Computed values

Within HSE06, HfSrN$_2$O$_8$ [No. 147] is found to have a calculated E$_g$^dir of 5.917 eV.
Within PBEsol, Pd$_2$Y$_2$O$_5$ [No. 84] (cell parameters taken from Y$_2$Co$_2$O$_5$) is found to have a VRH shear modulus G of 76.67 GPa, a Hill-averaged Young's modulus of 207.6 GPa, a C11 of 331.6 GPa, a C12 of 171.1 GPa and a C13 of 179.2 GPa.
Zn$_3$SeTe$_2$ [No. 21] ((001) plane strained biaxially by -0.75%) was studied in MACE-MPA-0 (machine-learned potential), where its V/N equals 24.7 Å³/atom.
Within HISS, NiPd$_2$Fe$_8$Mn [No. 25] (ε_[001] = +1.2%, uniaxial) is found to have a calculated bandgap energy of 0.00 eV.
Nb$_3$Ta$_8$ [No. 12] was studied in SevenNet-l3i5 (machine-learned potential), where its VRH shear modulus G equals 16.88 GPa, its Hill-averaged Young's modulus equals 49.21 GPa, its Poisson's ratio (Voigt–Reuss–Hill average) equals 0.457, its polycrystalline longitudinal elastic wave velocity v$_l$ equals 3.882 km s⁻¹, its isotropic aggregate V$_S$ equals 1.089 km s⁻¹ and its θ$_D$^el equals 140.3 K.
Within LDA, PtP [No. 166] ((0001) plane strained biaxially by -1.5%) is found to have a D(E) averaged from about 0.2 eV below to about 0.2 eV above E$_F$ of 0.549 states/eV per atom and an average v$_F$ of 5.976 10⁵ m/s.
Pb$_3$SnK$_4$Br$_{12}$ [No. 87] was studied in MACE-MPA-0+D3(BJ) (machine-learned potential), where its V/N equals 37.5 Å³/atom.
Within SevenNet-l3i5 (machine-learned potential), InZr$_4$SiC$_2$ [No. 187] is found to have a C44 of 62.76 GPa, a Poisson's ratio (Voigt–Reuss–Hill average) of 0.300, a polycrystalline longitudinal elastic wave velocity v$_l$ of 5.851 km s⁻¹, an isotropic aggregate V$_S$ of 3.128 km s⁻¹ and a θ$_D$^el of 400.5 K.
ordered Ag$_2$Ga$_{2.5}$Al$_{0.5}$ [No. 123] was studied in MACE-MPA-0 (machine-learned potential), where its V/N equals 17.7 Å³/atom.
Within HSE06, Ag2CuAl [P4/mmm] (on the lattice of Ni2CuAl) is found to have a C13 of 428.5 GPa, a C33 of 428.5 GPa, a C44 of 214.7 GPa, a Poisson's ratio (Voigt–Reuss–Hill average) of 0.416, a polycrystalline longitudinal elastic wave velocity v$_l$ of 6.882 km s⁻¹ and an isotropic aggregate V$_S$ of 2.605 km s⁻¹.
Within optB86b-vdW, C$_8$H$_2$Cl$_4$O$_4$ [No. 12] (at 4.5 GPa) is found to have a calculated bandgap energy of 3.23 eV.
wurtzite ZnO [No. 186] (shear strain of +0.75% between the [11$\bar{2}$0] and [1$\bar{1}$00] directions) was studied in LDA, where its electron effective mass equals 0.15 m_0. In experiments on unstrained ZnO (P63mc), the electron mass is 0.23 m_e (single crystal, bare mass, nearly isotropic, cyclotron resonance).
Sn$_3$Te$_2$Se [No. 155] was studied in optPBE-vdW, where its D(E) averaged from about 0.2 eV below to about 0.2 eV above E$_F$ equals 0.343 states/eV per atom.
Ag$_3$K$_3$SbAs [No. 160] (at 6 GPa) was studied in HSE06, where its unit-cell parameter a equals 5.787 Å, its cell length c equals 21.00 Å, its ρ$_{calc}$ equals 5.214 g/cm^3, its mean nearest-neighbour distance equals 2.844 Å, its d$_{min}$(K–first shell) equals 3.113 Å and its maximum first-shell K–neighbour separation r$_{max}$ equals 3.997 Å.
InSbO4 [Cmmm] was studied in HSE06, where its calculated E$_g$^dir equals 2.424 eV.
Within PBEsol, BaBiCuS3 [Cmcm] is found to have a calculated bandgap energy of 1.57 eV.
Within PET-OMat-S (machine-learned potential), Pt$_3$PdSe$_8$ [No. 148] ((0001) plane strained biaxially by +1.6%) is found to have a strain energy per atom of 1.842 meV atom⁻¹ and a mean in-plane stress σ$_∥$ (positive = tensile) of 0.943 GPa.
Within HSE06, K2Li2MoO4 [C2/m] (remark: doubtful) is found to have an electron effective mass of 3.81 m_0.
SiSbTe3 [Cm, No. 8] (Cm ordered phase, 63% dissimilar pairs) was studied in OFR2 (remark: doubtful: it includes the strain energy of another functional's geometry), where its configurational energy relative to the ordered Cm structure containing 33% unlike pairs equals -7.528 meV atom⁻¹.
LaIrSi2 [Cmcm] was studied in TM, where its D(E) averaged from about 0.2 eV below to about 0.2 eV above E$_F$ equals 0.534 states/eV per atom.
Within r2SCAN, CuAgPtCo [No. 25] is found to have a magnetic moment of 0.56 μ_B/atom.
Within PET-MAD-S 1.6 (machine-learned potential), In$_3$Ti$_5$ [No. 65] (remark: without LO-TO splitting) is found to have an ω$_{max}$(Γ) of 252 1/cm.
Ti4S3SeTe4 [P3m1] was studied in r2SCAN+rVV10, where its V/N equals 23.7 Å³/atom.
Within SevenNet-0 (machine-learned potential), Li6PSe5Cl [F-43m] is found to have an E$_f$ of -0.95 eV per atom.
Within rVV10, SbMnSe$_5$ [No. 11] is found to have a V/N of 25.7 Å³/atom.
Ti$_4$Pb$_2$O$_9$F$_2$ [No. 12] was studied in r2SCAN, where its V/N equals 12.5 Å³/atom.
Within MACE-MPA-0+D3(BJ) (machine-learned potential), monoclinic fergusonite NbLuO$_4$ (ε_[010] = -2%, uniaxial) is found to have a strain energy per atom of 3.150 meV atom⁻¹ and a uniaxial stress (+ tensile, − compressive) of -4.335 GPa.
Within rev-vdW-DF2, MoO$_3$ [No. 63] (ε_[100] = +2%, uniaxial) is found to have a V/N of 12.9 Å³/atom. Experiment gives unstrained MoO3 (Pnma) a volume of 12.69 Å³/atom (diffraction).
ordered SnS$_{0.2}$Te$_{0.8}$ [No. 44] ((100) plane strained biaxially by +3%) was studied in N12, where its strain energy per atom equals 9.242 meV atom⁻¹ and its mean in-plane stress σ$_∥$ (positive = tensile) equals 1.454 GPa.
Within PBEsol+DMFT, V$_3$Mo$_5$ [No. 65] is found to have a calculated bandgap energy of 0.00 eV.
Li3AgY4Se8 [P-3m1] was studied in HSE06, where its calculated E$_g$^dir equals 1.940 eV.
RuSi$_2$ [No. 225] was studied in SevenNet-0 (machine-learned potential), where its C11 equals 113.0 GPa, its C12 equals 158.7 GPa and its C44 equals -28.74 GPa.